First-principles data

PET-MAD-S 1.6+D3(BJ) (machine-learned potential) gives fluorite-type strontium chloride (space group No. 225) (-4.5% isotropic strain within the (001) plane) an average volume per atom of 26.3 Å³/atom. Experiment gives unstrained SrCl2 (Fm-3m) a volume of 28.23 Å³/atom (diffraction). r²SCAN+D3(BJ)+SOC predicts that AlBP2 (space group No. 31) has an average volume per atom of 15.6 Å³/atom. GGA-PBEsol gives BaAgIn2 (space group R3m) a softest optical mode frequency at q = 0 (negative if unstable) of 57.63 cm-1, a phonon-limited basal-plane resistivity at room temperature of 24.70 micro-ohm cm, an e-ph resistivity at room temperature (I ∥ c) of 70.58 micro-ohm cm, an electron-phonon coupling strength λ of 0.507 and an electron MFP at room temperature of 7.404 nm. r²SCAN+D3(BJ) gives AlInO2Cl2 (space group No. 25) a directionally averaged hole effective mass (harmonic mean) of 1.554 mₑ.